Q: What does DFT (PBEsol) give for Ge1 O4 Ti1 (#82) (-0.75% (001) biaxial strain)?
A: The V/N is 20.8 Å³ per atom.

Task: estimate the DFT (r2SCAN) result for Rb2 Sn1 Te4 Zn1 (#121) (-1.5% axial strain in the [001] direction).
Answer: V/N 35.7 Å³ per atom

Q: What does HSE12s give for Cu1 Ni1 Pt1 Ti1 (#47) (under 6 GPa pressure)?
A: The V/N is 12.7 Å³ per atom.

Task: estimate the PET-MAD-S 1.6+D3(BJ) (machine-learned potential) result for C34H20F4O2 (P-1) (at 6 GPa).
Answer: V/N 7.9 Å³ per atom
Experimentally, C34H20F4O2 (P-1) at ambient pressure has a volume of 10.09 Å³/atom (93 K, diffraction).

Task: estimate the PET-OMat-S (machine-learned potential) result for Ir3 Mo1 Ta4 (#139).
Answer: V/N 16.5 Å³ per atom

Q: What does DFT-LDA give for As4 Ca1 Mg5 (#164) (+2% (0001) biaxial strain)?
A: The V/N is 21.9 Å³ per atom.

Task: estimate the DFT (r2SCAN) result for Cs2 F3 I1 Pd1 (#38).
Answer: V/N 26.6 Å³ per atom

Q: What does rVV10 give for C₆H₈N₂O₂ (#14) (+2% (010) biaxial strain)?
A: The V/N is 8.8 Å³ per atom.
Measurements on unstrained C6H8N2O2 (P21/c) find a volume of 9.13 Å³/atom (100 K, diffraction).

Task: estimate the DFT (r2SCAN) result for Cr1 Ir1 (#123) (remark: doubtful: a missing or small moment may come from starting with too little spin, or none).
Answer: V/N 12.9 Å³ per atom

Q: What does DFT (PBEsol) give for Al2 La3 O9 Ti1 (#164)?
A: The V/N is 11.1 Å³ per atom.

Task: estimate the hybrid DFT (HSE06) result for RbGaTe2 (Ama2).
Answer: V/N 45.5 Å³ per atom

Q: What does DFT (PBEsol) give for K2Li2SrP2 (R-3m)?
A: The V/N is 29.1 Å³ per atom.